Sc6Sb5Te in P4/mmm; r²SCAN; mean atomic volume 25.4 Å^3/atom
K5Te3 in I4/m; HSE06; calculated Eg^dir 0.97 eV
HgRh4Y3(10-11) surface in R-3m, #166; r²SCAN; vacuum work function 3.61 eV
Bi4Te5Se in R-3m; HSE06; calculated band gap 0.71 eV
Sc4Y3LaO12 in Pm, #6; r²SCAN+rVV10; bulk modulus B0 179 GPa
AlZnBS4 in I-4, #82; AMSET without the carriers' screening of phonons (r²SCAN's bands fitted to HSE06's, with spin-orbit coupling); μh (AMSET, 600 K) 3 cm2/V·s; p-type PF_max (AMSET, 600 K) 9.5 μW/(cm K²); AMSET thermopower at 600 K for 10¹⁹ cm⁻³ hole doping 561 μV/K; maximum p-type thermoelectric figure of merit at 600 K (assumed κL) 0.45; hole drift mobility along the second-best axis at T = 600 K from AMSET 3 cm2/V·s; 1/τ_POP (holes, pure crystal, 600 K) 299.0 per ps
In5Lu3O12 in Ia-3d, #230; r²SCAN; mean atomic volume 13.4 Å^3/atom
In4Au3K in P4/mmm, #123; r²SCAN+rVV10; shear modulus μ 16 GPa; elastic modulus (E) 43 GPa
Rb2KAlF6 in Fm-3m, (111) surface; r²SCAN; valence band maximum below the vacuum level 5.85 eV
hexagonal gallium telluride in P63/mmc, #194; r²SCAN+rVV10; r2SCAN phonon thermal conductivity in the a direction at 300 K from Boltzmann transport theory 17.96 W m-1 K-1; b-axis κl at T = 300 K obtained by solving the BTE with the r²SCAN functional 17.96 W m-1 K-1; lattice thermal conductivity along the c axis at 300 K (BTE, r2SCAN) 1.80 W m-1 K-1; mean free path above which phonons carry half of the heat at 300 K (Boltzmann transport, r²SCAN) 128.2 nm; mean κ_lat at 300 K with no phonon–isotope scattering (r2SCAN phonon BTE) 13.22 W m-1 K-1; four-phonon scattering rate of heat-carrying phonons normalized to their total rate at 300 K (Boltzmann equation, r2SCAN functional) 13.1 % [expt.: GaTe (C2/m): thermal conductivity = 8 W/(m K) (single crystal, 300 K, laser flash)]
ScCr(BO3)2 in R-3; HSE06; calculated Eg^dir 4.79 eV
HfZr in P-6m2, (11-20) surface; r²SCAN; surface energy σ 1.87 J m-2
Mg2CdZn2Se5 in Imm2; r²SCAN; r2SCAN Boltzmann-transport lattice thermal conductivity κl along the best-conducting direction at 300 K 8.20 W m-1 K-1
Ga2InN3 in Cmc21, #36; G0W0 with spin-orbit coupling; calculated band gap 2.28 eV
CsAu4Bi4 in P42/nmc; r²SCAN+rVV10; mean atomic volume 28.2 Å^3/atom
AlLa3Ge3 in Imm2, #44; r²SCAN (remark: the magnetic order is undecided); maximum local moment m_max 0.16 μ_B; magnetic polarization J 0.06 T; unsigned degree of spin polarisation at EF 2 %; energy of the lowest non-ferromagnetic order relative to the ferromagnetic state 2 meV per magnetic atom
Bi2OS2 in P4/nmm, temperature: 900, bands: hse06, carriers: holes, doping: 19; strained cells' levels (r²SCAN, without spin-orbit coupling); DP constant for holes 3.2 eV
InOBr in Pmmn; HSE06; calculated band gap 3.32 eV
AlCd2AgS4 in Cm, #8; HSE06; mean atomic volume 23.5 Å^3/atom
Si2Te in Cmcm, #63; HSE06+D3; ρ_calc 4.14 g/cc; E_hull (compound itself excluded from the hull) 52 meV atom⁻¹
K2Zn6O7 in P42/mnm; HSE06 with spin-orbit coupling where it matters, at 300 K; conduction-band DOS effective mass from HSE06 0.31 m_e
ZrHf2SiO8 in I-42m, #121; r²SCAN; ρ_calc 7.87 g/cc; E_hull (compound itself excluded from the hull) 55 meV atom⁻¹; cohesive energy Ec 7.37 eV/atom
In6PtK in P4/mmm, #123; r²SCAN; bulk modulus B0 48 GPa
BaGeS3 in P21/c, #14; HSE06; calculated Eg^dir 3.15 eV